compound; space group; theory; remark; result; lab value
rubidium nickel fluoride (RbNiF₄); No. 189; r2SCAN+U; -; "largest atom-resolved magnetic moment 0.92 μ_B; μ0M 0.00 T; energetic preference for ferromagnetism over the lowest-lying alternative ordering -60 meV per magnetic atom"; -
Cs2Co2O5; C2/m; r2SCAN+U; -; "largest atom-resolved magnetic moment 2.24 μ_B; μ0M 0.45 T"; -
perovskite SmNiO₃; No. 62; DFT-PBE; 4f moments left out; "largest atom-resolved magnetic moment 0.75 μ_B; μ0M 0.20 T; magnitude of the spin polarization at the Fermi level 4 %; energetic preference for ferromagnetism over the lowest-lying alternative ordering 1 meV per magnetic atom"; -
YPb; P4/mmm; DFT (r2SCAN); the magnetic order is undecided; "largest atom-resolved magnetic moment 0.36 μ_B; μ0M 0.00 T; magnitude of the spin polarization at the Fermi level 0.0 %; energetic preference for ferromagnetism over the lowest-lying alternative ordering -3 meV per magnetic atom"; -
chromium nickel phosphide (CrNiP); No. 62; DFT (r2SCAN); -; "largest atom-resolved magnetic moment 2.83 μ_B; μ0M 0.99 T; magnitude of the spin polarization at the Fermi level 75 %"; net moment = 0.272 μB/atom (with 9.7% by weight of a second CrNiP phase, at 4.2 K, from an Arrott plot of magnetisation, on a polycrystal)
manganese beryllium carbide (Mn₂Be₁₂C₇); No. 148; DFT (r2SCAN); -; "largest atom-resolved magnetic moment 3.07 μ_B; μ0M 0.00 T; energetic preference for ferromagnetism over the lowest-lying alternative ordering -371 meV per magnetic atom"; -
potassium nickel selenide (KNi₂Se₂); No. 139; r2SCAN+rVV10; -; "largest atom-resolved magnetic moment 0.94 μ_B; μ0M 0.27 T; magnitude of the spin polarization at the Fermi level 26 %; energetic preference for ferromagnetism over the lowest-lying alternative ordering 6.7 meV per magnetic atom"; -
cesium copper manganese sulfide (CsCuMn₃S₄); No. 46; DFT-PBE; -; "largest atom-resolved magnetic moment 3.64 μ_B; μ0M 0.00 T; energetic preference for ferromagnetism over the lowest-lying alternative ordering -584 meV per magnetic atom"; -
VO2; Pnma; DFT-PBE; -; "largest atom-resolved magnetic moment 0.85 μ_B; μ0M 0.43 T; magnitude of the spin polarization at the Fermi level 99 %; energetic preference for ferromagnetism over the lowest-lying alternative ordering 7 meV per magnetic atom"; -
KCoO2; I-42d; PBE+U; -; "largest atom-resolved magnetic moment 2.61 μ_B; μ0M 0.00 T; energetic preference for ferromagnetism over the lowest-lying alternative ordering -305 meV per magnetic atom"; -
lanthanum aluminum germanide (La₂AlGe₂); No. 71; DFT (r2SCAN); -; "largest atom-resolved magnetic moment 0.11 μ_B; μ0M 0.06 T; magnitude of the spin polarization at the Fermi level 13 %; energetic preference for ferromagnetism over the lowest-lying alternative ordering 10 meV per magnetic atom"; -
sodium manganese oxide (NaMn₃O₆); No. 1; DFT-PBE; -; "largest atom-resolved magnetic moment 3.63 μ_B; μ0M 0.52 T; energetic preference for ferromagnetism over the lowest-lying alternative ordering -54.7 meV per magnetic atom"; -
α-Cu(IO₃)₂; -; r2SCAN+rVV10; the magnetic order is undecided; "largest atom-resolved magnetic moment 0.70 μ_B; μ0M 0.09 T; energetic preference for ferromagnetism over the lowest-lying alternative ordering 0.0 meV per magnetic atom"; -
Dy4Os7Sn6; Im-3m; DFT (r2SCAN); "4f moments left out; the magnetic order is undecided"; "largest atom-resolved magnetic moment 0.26 μ_B; μ0M 0.06 T; magnitude of the spin polarization at the Fermi level 35 %; energetic preference for ferromagnetism over the lowest-lying alternative ordering 3 meV per magnetic atom"; -
rubidium vanadium arsenide (RbV₂As₂); No. 139; r2SCAN+rVV10; -; "largest atom-resolved magnetic moment 1.30 μ_B; μ0M 0.00 T; magnitude of the spin polarization at the Fermi level 0.0 %; energetic preference for ferromagnetism over the lowest-lying alternative ordering -64.1 meV per magnetic atom"; -
uranium gold antimonide (UAuSb₂); No. 129; DFT (r2SCAN); the magnetic order is undecided; "largest atom-resolved magnetic moment 2.54 μ_B; μ0M 0.31 T; magnitude of the spin polarization at the Fermi level 73 %; energetic preference for ferromagnetism over the lowest-lying alternative ordering 2 meV per magnetic atom"; saturation moment per atom = 0.2 μB (1.9 K, spontaneous magnetization)
cesium titanium vanadium fluoride (CsTiVF₆); No. 74; DFT (r2SCAN); -; "largest atom-resolved magnetic moment 2.17 μ_B; μ0M 0.32 T; energetic preference for ferromagnetism over the lowest-lying alternative ordering 9 meV per magnetic atom"; -
barium bismuth cobalt oxide (Ba₂BiCoO₆); No. 5; r2SCAN+U; -; "largest atom-resolved magnetic moment 2.87 μ_B; μ0M 0.00 T; energetic preference for ferromagnetism over the lowest-lying alternative ordering -25 meV per magnetic atom"; -
rubidium magnesium iron chloride (Rb₄Mg₂FeCl₁₁); No. 38; r2SCAN+U+rVV10; -; "largest atom-resolved magnetic moment 3.89 μ_B; μ0M 0.00 T; energetic preference for ferromagnetism over the lowest-lying alternative ordering -159.7 meV per magnetic atom"; -
tungsten manganese boride (WMnB); No. 83; DFT (r2SCAN); -; "largest atom-resolved magnetic moment 2.60 μ_B; μ0M 0.00 T; magnitude of the spin polarization at the Fermi level 0.0 %; energetic preference for ferromagnetism over the lowest-lying alternative ordering -32 meV per magnetic atom"; -
Cl2 I4 Ru1 Tc1; No. 12; r2SCAN+rVV10; -; "largest atom-resolved magnetic moment 1.82 μ_B; μ0M 0.00 T; energetic preference for ferromagnetism over the lowest-lying alternative ordering -31 meV per magnetic atom"; -
TiNiBe₂ intermetallic; No. 166; DFT (r2SCAN); -; "largest atom-resolved magnetic moment 0.69 μ_B; μ0M 0.20 T; magnitude of the spin polarization at the Fermi level 18 %; energetic preference for ferromagnetism over the lowest-lying alternative ordering 0.0 meV per magnetic atom"; -
Ge1 La1 O6 Ru1; No. 162; DFT (r2SCAN); -; "largest atom-resolved magnetic moment 1.42 μ_B; μ0M 0.00 T; energetic preference for ferromagnetism over the lowest-lying alternative ordering -138 meV per magnetic atom"; -
I2 Mn2 O1; No. 139; hybrid DFT (HSE06); -; "largest atom-resolved magnetic moment 4.07 μ_B; μ0M 0.00 T; energetic preference for ferromagnetism over the lowest-lying alternative ordering -124 meV per magnetic atom"; -
V₅Mn₄Sn intermetallic; No. 123; DFT (r2SCAN); -; "largest atom-resolved magnetic moment 2.95 μ_B; μ0M 0.11 T; magnitude of the spin polarization at the Fermi level 7 %"; -
calcium uranium nitride (CaU₃N₆); No. 164; DFT (r2SCAN); the magnetic order is undecided; "largest atom-resolved magnetic moment 0.78 μ_B; μ0M 0.17 T; magnitude of the spin polarization at the Fermi level 100 %; energetic preference for ferromagnetism over the lowest-lying alternative ordering 1 meV per magnetic atom"; -
barium copper oxide (BaCu₃O₄); No. 123; DFT (r2SCAN); the magnetic order is undecided; "largest atom-resolved magnetic moment 0.57 μ_B; μ0M 0.00 T; magnitude of the spin polarization at the Fermi level 0.0 %; energetic preference for ferromagnetism over the lowest-lying alternative ordering -32 meV per magnetic atom"; -
Fe2Ni3Pt3; Pmmm; DFT (r2SCAN); -; "largest atom-resolved magnetic moment 3.41 μ_B; μ0M 1.17 T; magnitude of the spin polarization at the Fermi level 52 %; energetic preference for ferromagnetism over the lowest-lying alternative ordering 65 meV per magnetic atom"; -
nickel iron nitride (NiFeN); No. 123; DFT-PBE; -; "largest atom-resolved magnetic moment 1.98 μ_B; μ0M 0.00 T; magnitude of the spin polarization at the Fermi level 0.0 %; energetic preference for ferromagnetism over the lowest-lying alternative ordering -16 meV per magnetic atom"; -
K2LiFeCl6; I4/mcm; r2SCAN+U+rVV10; -; "largest atom-resolved magnetic moment 3.97 μ_B; μ0M 0.00 T; energetic preference for ferromagnetism over the lowest-lying alternative ordering -121 meV per magnetic atom"; -
CuMnF4; I4/mcm; DFT-PBE; -; "largest atom-resolved magnetic moment 4.25 μ_B; μ0M 0.67 T; energetic preference for ferromagnetism over the lowest-lying alternative ordering 31 meV per magnetic atom"; -
potassium nickel arsenide (K₂NiAs₂); No. 63; r2SCAN+rVV10; the magnetic order is undecided; "largest atom-resolved magnetic moment 0.12 μ_B; μ0M 0.04 T; magnitude of the spin polarization at the Fermi level 36 %"; -